Computed values

Crystal	Symmetry	Case	experimental value	Functional	Remark	Result
GeP	R-3m	-	GeP (C2/m): volume 20.75 Å³/atom (90 K, diffraction)	PBEsol+D3(BJ)	-	volume 20.1 Å^3/atom
Ta2TiW2	I4mm	-	-	MACE-MPA-0 (machine-learned potential)	-	polycrystalline shear modulus in the Voigt-Reuss-Hill approximation 63.13 GPa; Young's modulus (Voigt–Reuss–Hill average) 171.0 GPa; C11 328.6 GPa; C12 136.4 GPa; C13 138.5 GPa; C33 281.9 GPa
AlRh3Y2	R-3m	-	-	PET-OMat-S (machine-learned potential)	-	formation energy per atom -0.91 eV/atom
GeTe2	Fdd2	+1.5% biaxial strain in the (001) plane	-	PET-OMat-S+D3(BJ) (machine-learned potential)	-	strain energy 1.513 meV per atom; half-trace of the in-plane stress tensor (compression negative) 0.446 GPa
InGa3N4	R3m	-	-	PET-OMat-S (machine-learned potential)	without LO-TO splitting	ω_max(Γ) 683 cm^-1
Cs3H2F	Immm	at 1.5 GPa	-	MACE-MPA-0 (machine-learned potential)	-	lowest zone-center optical phonon frequency (negative if imaginary) 46.15 cm^-1
Zr2PbGeS6Se2	Cm	+0.5% biaxial strain in the (100) plane	-	rVV10	-	volume 24.4 Å^3/atom
GaN2SZr4	P-6m2	-	-	revTPSS	-	DOS near EF (about ±0.2 eV) 0.388 states/eV per atom
tetragonal S2Si	-	+1.12% shear deformation between [110] and [001]	-	LDA	-	strain energy 0.340 meV per atom; shear stress τ 0.477 GPa
BaFeO6Ru	P312	-	-	PBEsol	doubtful	DOS near EF (about ±0.2 eV) 0.418 states/eV per atom; largest atomic spin magnetic moment 1.688 μ_B
InPd2Ti	P4/mmm	-	-	r2SCAN	-	volume 16.7 Å^3/atom
CaOS3Sb2	Cm	-	-	vdW-DF2	doubtful: it relaxed to a cell whose proportions differ from the given one's by over 8%	volume 26.9 Å^3/atom
hexagonal-diamond Ge	-	(11-20) biaxial strain, ε = +1.2%	-	GFN1-xTB (tight binding)	-	lowest zone-center optical phonon frequency (negative if imaginary) 50.65 cm^-1
SSe2Sr3	P-3m1	+1% [1-100] uniaxial strain	-	HISS	-	lowest zone-center optical phonon frequency (negative if imaginary) 78.95 cm^-1
CaGa2Mg2N4	Cm	-	-	r2SCAN	without LO-TO splitting	ω_max(Γ) 750 cm^-1
GaAl3PAs3	Pm	-	-	PBEsol	-	transverse elastic wave velocity in the polycrystal 3.324 km s⁻¹; elastic-constant Debye temperature TD 391.5 K
ordered Ba0.5Ca0.5S	R-3m	-	-	r2SCAN	-	incompressibility 51 GPa
TaIrCoNi	I-4m2	-	-	PBEsol	-	incompressibility 275 GPa
PbSe2	I4/mcm	-0.75% [100] uniaxial strain	-	r2SCAN	-	strain energy 0.114 meV per atom; uniaxial stress (tension positive) -0.195 GPa
ordered Sc0.25Ga0.25Al0.5N	Cm	-	-	PBEsol	-	transverse elastic wave velocity in the polycrystal 4.427 km s⁻¹; elastic-constant Debye temperature TD 651.0 K
Tl3RbS2	P-4m2	at 0.5 GPa	-	PBEsol	-	volume 32.0 Å^3/atom
In2MgSe4	P-42m	-	-	r2SCAN	-	polycrystalline shear modulus in the Voigt-Reuss-Hill approximation 17.56 GPa; Young's modulus (Voigt–Reuss–Hill average) 45.09 GPa; C11 50.50 GPa; C12 33.71 GPa; C13 25.85 GPa
BeCa3N2O	P4/mmm	-	-	r2SCAN	-	calculated Eg 1.73 eV
Nb4Mo3Pt	Pmmm	-	-	PBEsol	without LO-TO splitting	ω_max(Γ) 257 cm^-1
As2CoRh	Pmn2_1	-	-	HISS+SOC	-	volume 14.0 Å^3/atom
ordered Sc0.25In0.25Al0.5N	P2/m	-	-	PBEsol	-	lowest zone-center optical phonon frequency (negative if imaginary) 152.6 cm^-1; mean high-frequency relative permittivity 7.615; n_avg (long-wavelength limit, mean over directions) 2.760
AgCuIn4Sn4	Amm2	-	-	SOGGA	-	volume 22.8 Å^3/atom
ScGaZnO4	R3m	-0.75% biaxial strain in the (0001) plane	-	r2SCAN	-	strain energy 1.272 meV per atom; half-trace of the in-plane stress tensor (compression negative) -2.446 GPa
CN3Ti2V2	Cmmm	-	-	PBEsol+DMFT	-	calculated Eg 0.00 eV
AgB2Ti2	Cmmm	-	-	r2SCAN	-	DOS near EF (about ±0.2 eV) 0.472 states/eV per atom
AgPb2S4Y	P2/m	-	-	r2SCAN+rVV10+SOC	-	formation energy per atom -1.07 eV/atom
ScInS3	R3c	on the lattice of ScBiS3	-	HSE06	-	calculated Eg 2.23 eV